DFT results

rhombohedral Zn6S3Se2Te (space group R3m) by HSE06 hybrid DFT -> average volume per atom 22.4 Å^3/atom
trigonal SrBi2O6 (space group P-31m), [11-20] axis strained uniaxially by +2% by MACE-MPA-0+D3(BJ) (machine-learned potential) -> average volume per atom 16.4 Å^3/atom; vs measured: unstrained SrBi2O6 (P-31m): volume = 15.77 Å³/atom (diffraction)
BaAl2O4 (space group P6322), +2.4% biaxial strain in the (0001) plane by r2SCAN meta-GGA -> average volume per atom 15.5 Å^3/atom; vs measured: unstrained BaAl2O4 (P6322): volume = 14.82 Å³/atom (diffraction)
orthorhombic ErSBr (space group Pmmn) by PET-OMat-S+D3(BJ) (machine-learned potential) -> average volume per atom 28.2 Å^3/atom
epsilon-FeSi (space group P213), +3% uniaxial strain along [110] by GGA-PBEsol -> average volume per atom 11.0 Å^3/atom
orthorhombic GaInPAs (space group Pmm2), at 0.5 GPa by r2SCAN meta-GGA -> average volume per atom 24.0 Å^3/atom
rhombohedral LaMnP2 (space group R-3m) by GGA-PBEsol -> average volume per atom 17.7 Å^3/atom
tetragonal Be2SnPbAs4 (space group I-4) by GGA-PBEsol -> average volume per atom 22.5 Å^3/atom
trigonal V4S5Se2Te (space group P3m1) by r2SCAN+D3(BJ) -> average volume per atom 19.0 Å^3/atom
Ti2S (space group P63/mmc) by DFT-LDA -> average volume per atom 15.2 Å^3/atom; vs measured: Ti2S (Pnnm): volume = 14.72 Å³/atom (diffraction)
monoclinic W2MoTe6 (space group C2/m) by rev-vdW-DF2 -> average volume per atom 25.7 Å^3/atom
orthorhombic Ta6MoCo5 (space group Immm) by SevenNet-0 (machine-learned potential) (remark: not the ground state) -> average volume per atom 14.9 Å^3/atom